LDA predicts that L10 FePt has an atomic volume of 13.0 Å³ per atom. Experiment gives it a volume of 13.80 Å³/atom (diffraction).
r2SCAN+rVV10 gives Ti₆BSi₂ (space group P6̄2m) an atomic volume of 14.5 Å³ per atom. Experimentally, it has a volume of 14.86 Å³/atom (diffraction).
SevenNet-0 (machine-learned potential) predicts that CsBaSrO₆I (space group R3) has an atomic volume of 19.5 Å³ per atom.
r2SCAN+D3(BJ)+SOC predicts that Cd₂OS (space group P3m1) (at 1.5 GPa) has an atomic volume of 19.8 Å³ per atom.